Simulation summary

According to DFT (PBEsol), cubic PbTiO3 (Pm-3m) has a volume of 12.0 Å^3/atom. In experiments on PbTiO3 (P4mm), the volume is 12.62 Å³/atom (298 K, diffraction).
At the PET-OMAD-S+D3(BJ) (machine-learned potential) level, InGa3O6 (R3) shows a volume of 10.3 Å^3/atom.
At the DFT-LDA level, YRh3C (Pm-3m) shows a volume of 13.8 Å^3/atom.
At the PET-OMAD-S (machine-learned potential) level, A15 V$_3$Ge (-3% (001) biaxial strain) shows a volume of 12.6 Å^3/atom. Experimentally, unstrained V3Ge (Pm-3n) has a volume of 13.61 Å³/atom (diffraction).
At the PET-OMat-S (machine-learned potential) level, TiVO$_4$ (Pc) shows a volume of 10.6 Å^3/atom.
At the MACE-MPA-0 (machine-learned potential) level, Pr2CuO4 (I4/mmm) shows a volume of 14.2 Å^3/atom. Experiment gives it a volume of 13.69 Å³/atom (diffraction).
At the r2SCAN meta-GGA level, TaTiRu$_2$ (P4/mmm) shows a volume of 15.1 Å^3/atom.
According to DFT (PBE), CdHgO$_2$ (P4/mmm) has a volume of 14.4 Å^3/atom. In the lab, CdHgO2 (C2/m) shows a volume of 15.04 Å³/atom (diffraction).